Simulation summary

[r²SCAN, from the optical spectrum] intermetallic Sc₂PtAu [#123]: free-carrier plasma energy = 5.85 eV
[r²SCAN, from the optical spectrum] intermetallic Sr₂AgZn₃ [#44]: free-carrier plasma energy = 4.87 eV
[r²SCAN+rVV10, from the optical spectrum] Na2Hg3PbBi4 [P4/mmm]: free-carrier plasma energy = 5.89 eV
[r²SCAN, from the optical spectrum] intermetallic CaPd₂Zn₂ [#139]: free-carrier plasma energy = 5.31 eV
[PBEsol, from the optical spectrum] TaVP (tantalum vanadium phosphide) [#139], wavelength: 450, thickness: 10: free-carrier plasma energy = 4.57 eV
[r²SCAN+rVV10, from the optical spectrum] intermetallic Rb₂Au₃ [#71]: free-carrier plasma energy = 4.07 eV
[r²SCAN, from the optical spectrum] intermetallic HfBi [#63]: free-carrier plasma energy = 2.40 eV
[r²SCAN, from the optical spectrum] KPt₂Si₂ (potassium platinum silicide) [#129], wavelength: 633, thickness: 10: free-carrier plasma energy = 4.51 eV
[r²SCAN, from the optical spectrum] 4Hc-TaSe₂: free-carrier plasma energy = 2.81 eV; vs experiment: TaSe2 (P63/mmc): plasma energy 0.746 eV (along c, from the spectral weight below 2,000 cm⁻¹, by infrared reflectivity, on a single crystal)
[r²SCAN, from the optical spectrum] Hf₂Zr₂B₂Cl₃ [#160], wavelength: 633, thickness: 10: free-carrier plasma energy = 2.97 eV
[r²SCAN, from the optical spectrum] intermetallic Pd₅In₄Ga [#123], wavelength: 800, thickness: 10: free-carrier plasma energy = 7.24 eV
[r²SCAN+rVV10, from the optical spectrum] intermetallic LiTcSn₄ [#140]: free-carrier plasma energy = 2.98 eV
[PBEsol, from the optical spectrum] MgNb2Si2 [P4/mbm], wavelength: 633, thickness: 10: free-carrier plasma energy = 3.47 eV
[r²SCAN+rVV10, from the optical spectrum] intermetallic ScNiGa₅ [#123]: free-carrier plasma energy = 5.74 eV
[r²SCAN+rVV10, from the optical spectrum] TiNbB₂F₂ [#156]: free-carrier plasma energy = 4.38 eV
[PBEsol, from the optical spectrum] Zr₃Se₄ (zirconium selenide) [#65], wavelength: 633, thickness: 10: free-carrier plasma energy = 4.47 eV
[r²SCAN, from the optical spectrum] CsCl-type RuSi: free-carrier plasma energy = 5.80 eV
[r²SCAN, from the optical spectrum] CaAl₂B₆ (calcium aluminum boride) [#55]: free-carrier plasma energy = 4.72 eV
[r²SCAN, from the optical spectrum] Y5PdTe4 [Cmcm]: free-carrier plasma energy = 2.99 eV
[PBEsol, from the optical spectrum] PdAs₃ (palladium arsenide) [#204], wavelength: 633, thickness: 10: free-carrier plasma energy = 3.33 eV
[r²SCAN, from the optical spectrum] B20 NiSi [#198]: free-carrier plasma energy = 2.93 eV; vs experiment: NiSi (Pnma): plasma energy 3.8 eV (Drude fit to optical constants)
[r²SCAN, from the optical spectrum] CaB₂C₆ [#191]: free-carrier plasma energy = 1.70 eV
[r²SCAN+rVV10, from the optical spectrum] ZnB₂N₂ [#166]: free-carrier plasma energy = 3.98 eV
[PBEsol, from the optical spectrum] intermetallic CaCd₂In [#123], wavelength: 633, thickness: 10: free-carrier plasma energy = 7.33 eV
[PBE, from the optical spectrum] intermetallic BaPtGa [#62], wavelength: 633, thickness: 10: free-carrier plasma energy = 2.99 eV
[r²SCAN, from the optical spectrum] intermetallic MgIrBi [#216]: free-carrier plasma energy = 5.62 eV
[r²SCAN, from the optical spectrum] half-Heusler VNiSb: free-carrier plasma energy = 1.30 eV
[r²SCAN, from the optical spectrum] intermetallic BaMg₂Tl₂ [#139]: free-carrier plasma energy = 4.41 eV
[PBEsol, from the optical spectrum] intermetallic PdPb [#194], wavelength: 633, thickness: 10: free-carrier plasma energy = 7.16 eV
[r²SCAN+rVV10, from the optical spectrum] Hg4TaCl6 [P-31m]: free-carrier plasma energy = 4.86 eV
[r²SCAN+rVV10, from the optical spectrum] HgI₄ (mercury iodide) [#63]: free-carrier plasma energy = 4.59 eV
[r²SCAN, from the optical spectrum] Pd₅As (palladium arsenide) [#12]: free-carrier plasma energy = 3.55 eV